Calculated properties

At the r²SCAN level, LaPt (space group Cmcm) shows a shear modulus of 22 GPa and a Young's modulus of 61 GPa.

According to the Boltzmann equation for a metal (on r2SCAN's electron-phonon coupling, with PBEsol's spin-orbit correction), Hf$_{3}$Tc$_{2}$In (space group P4/mmm) has a mean free path of electrons at 300 K in r2SCAN, with any correction for spin-orbit coupling of 9.5 nm, a phonon-limited resistivity at 300 K of 24.58 μΩ cm, a resistivity at 300 K of a square wire 8 nm wide in r2SCAN, with any correction for spin-orbit coupling of 39.1 μΩ cm, a Drude lifetime of the electrons at 300 K in r2SCAN, with any correction for spin-orbit coupling of 14.7 fs, a ratio of the highest to the lowest resistivity by direction in r2SCAN, with any correction for spin-orbit coupling of 2.78 and a phonon-limited resistivity at 300 K along the best direction in r2SCAN, with any correction for spin-orbit coupling of 19.33 μΩ cm.

According to r²SCAN, Li2Pt3Ge (space group R-3m) has a volume of 16.2 Å³/atom.

According to HSE06, GeI$_{2}$ (germanium diiodide) (space group R-3m) has a calculated band gap of 2.59 eV. Experiment gives GeI2 (P-3m1) a band gap of 2.59 eV (optical measurement).

At the Boltzmann equation in the hybrid HSE06 level, GaSi$_{3}$C$_{3}$N (space group Pm) shows a share of the lattice thermal conductivity that is tunnelling between modes at 300 K by the Boltzmann equation in HSE06 of 0.04 %, a ratio of the best direction's lattice thermal conductivity to the worst's at 300 K by the Boltzmann equation in HSE06 of 1.34, a lattice thermal conductivity in its worst direction at 300 K by the Boltzmann equation in HSE06 of 149.43 W/(m K), a mean width of the phonons, as a share of their frequency, at 300 K by the Boltzmann equation in HSE06 of 0.22 % and a mean lattice thermal conductivity in HSE06 at 300 K of 169.3 W/(m K).

At the HSE06 level, CdSb2O6 (space group P-31m) shows a volume of 12.9 Å³/atom.

According to r²SCAN, SrSi7P10 (space group P1) has a volume of 20.3 Å³/atom.

According to r²SCAN, Li$_{2}$Ni$_{12}$Si$_{7}$(11-21) surface (space group P-6) (NSP calculation) has a surface energy of 1.78 J/m2.